Computed values

Task: estimate the PBE+D3(BJ) result for Li2H2OSe (Pm) (remark: doubtful).
Answer: mh* (harmonic average over directions) 0.601 m_0

In the lab, Co2Si (Pnma) at ambient pressure shows a volume of 10.89 Å³/atom (diffraction).
Task: estimate the DFT (r2SCAN) result for Co2Si (P63/mmc) (at 6 GPa).
Answer: average volume per atom 10.1 A^3/atom

Task: estimate the DFT-PBEsol result for Y3BiO4Se2 (Amm2) (+0.5% biaxial strain in the (010) plane).
Answer: mh* (harmonic average over directions) 0.580 m_0, energy relative to the unstrained structure 0.390 meV atom⁻¹ and mean in-plane stress (negative in compression) 0.869 GPa

Task: estimate the DFT (r2SCAN) result for ZrSnSe4 (Cmmm) (at 3 GPa).
Answer: average volume per atom 25.9 A^3/atom

Task: estimate the rigid-ion Morse (force field) result for BaCaZr2O6 (P4/mmm).
Answer: B0 182 GPa

Task: estimate the DFT (r2SCAN) result for PbBi2TiO6 (R3).
Answer: lowest q = 0 optical phonon frequency ν_opt (minus sign if imaginary) 83.07 cm⁻¹

Task: estimate the DFT (r2SCAN) result for TiMoN2 (P-6m2) (-1.5% biaxial strain in the (0001) plane, other dimensions held).
Answer: mean NN distance 2.106 Å, minimum first-shell distance around Mo 2.149 Å and maximum first-shell Mo–neighbour separation r_max 2.178 Å

Q: What does GLLB-SC give for a sheet of Ga2SeS?
A: The calculated minimum direct band gap is 3.450 eV.

Task: estimate the DFT (LDA) result for AgCrP2Se6 (C2).
Answer: average volume per atom 22.0 A^3/atom

Task: estimate the EAM (force field) result for Ni3Al4 (C2/m).
Answer: average volume per atom 13.9 A^3/atom

Task: estimate the DFT-PBE result for Ga5AlAs6 (R3) (+3.6% biaxial strain in the (0001) plane, other dimensions held).
Answer: energy relative to the unstrained structure 28.01 meV atom⁻¹ and mean in-plane stress (negative in compression) 4.764 GPa

Task: estimate the DFT-PBE result for In2GaAs3 (I-4m2) (-2.4% biaxial strain in the (001) plane).
Answer: unit cell dimension a 4.166 Å, c-axis length 18.57 Å, crystal density 5.401 g cm⁻³, mean NN distance 2.574 Å, minimum first-shell distance around In 2.634 Å and maximum first-shell In–neighbour separation r_max 2.641 Å

Q: What does DFT-PBEsol give for PdPb4 (Ccce) (+1% uniaxial strain along [010], other dimensions held)?
A: The stress along the uniaxial loading direction (positive for tension) is 0.708 GPa.

Q: What does PBE+U give for a nanosheet of ZrMo2O8 (+3.2% uniaxial strain in its plane, at right angles to a shortest lattice vector, other dimensions held)?
A: The ionisation energy is 8.73 eV.

Q: What does DFT-PBE give for InGa2B3N6 (P3m1) (at 4.5 GPa)?
A: The calculated minimum direct band gap is 0.594 eV.

Task: estimate the DFT (LDA) result for WTi2ReS8 (P-6m2) (+1.6% biaxial strain in the (0001) plane).
Answer: magnetic moment 0.00 Bohr magnetons per atom

Q: What does PBE0@PBE give for Te2GeO6 (P21/c) (+3% uniaxial strain along [001], other dimensions held)?
A: The calculated Eg is 6.00 eV.

Task: estimate the DFT-PBEsol result for FeCoB2 (Pmn21).
Answer: average volume per atom 7.6 A^3/atom

Task: estimate the r2SCAN+D3(BJ) result for NbW2MoSe8 (Pmm2) (-1.5% biaxial strain in the (010) plane).
Answer: maximum first-shell W–neighbour separation r_max 2.535 Å and lattice strain Δd/d0 of the (010) planes 0.606 %

Q: What does PET-MAD-S 1.6 (machine-learned potential) give for NbW2SiGe5 (Cm)?
A: The average volume per atom is 15.1 A^3/atom.

Q: What does WC give for BaGeF6 (R-3m) (+2.4% biaxial strain in the (0001) plane, other dimensions held) (remark: without LO-TO splitting)?
A: The highest Γ-point phonon frequency is 559 cm⁻¹.

Task: estimate the DFT (r2SCAN) result for TaTi3Si2Ge2 (Pmmm) (+3% uniaxial strain along [010]).
Answer: maximum first-shell Ta–neighbour separation r_max 2.991 Å and mean strain normal to the load axis -0.574 %

Task: estimate the rVV10 result for CrSe2 (P-3m1) (+3% uniaxial strain along [11-20]).
Answer: magnetic moment 0.75 Bohr magnetons per atom

Task: estimate the DFT-PBEsol result for HfTiN2 (P4/mmm) (-1% biaxial strain in the (001) plane).
Answer: calculated Eg 0.00 eV

Q: What does CHGNet 0.3.0 (machine-learned potential) give for GeWO5 (I4mm) (remark: without LO-TO splitting)?
A: The highest Γ-point phonon frequency is 1037 cm⁻¹.

Task: estimate the GW (G₀W₀@PBE) result for ZnAl2ZrN4 (Pm).
Answer: calculated Eg 3.54 eV

In the lab, GaP (P63mc) shows a band gap of 2.19 eV (nanostructure, film, 10 K, photoluminescence excitation).
Task: estimate the GW (G₀W₀@LDA) result for hexagonal GaP.
Answer: calculated minimum direct band gap 1.972 eV

Task: estimate the DFT-PBE result for a nanosheet of HfSeTe.
Answer: ionisation energy 4.94 eV

In experiments on SnO2 (P42/mnm), the highest zone-centre phonon is 773 cm⁻¹ (rutile (cassiterite), Raman).
Task: estimate the DFT-PBE result for rutile SnO2 (remark: without LO-TO splitting).
Answer: highest Γ-point phonon frequency 707 cm⁻¹

Q: What does DFT (LDA) give for BAs (P63/mmc) (-1% biaxial strain in the (0001) plane)?
A: The lowest q = 0 optical phonon frequency ν_opt (minus sign if imaginary) is 22.68 cm⁻¹.

Task: estimate the MACE-MPA-0 (machine-learned potential) result for Ge7S3Se4 (R3m) (R3m order with 14% unlike pairs).
Answer: relative energy taking the R3m atomic ordering with 29% unlike-species pairs as zero -0.883 meV atom⁻¹

Task: estimate the DFT-PBE result for Ti2WMoSi4 (Pm) (+3% biaxial strain in the (001) plane, other dimensions held).
Answer: mean NN distance 2.589 Å, minimum first-shell distance around Mo 2.587 Å and maximum first-shell Mo–neighbour separation r_max 2.684 Å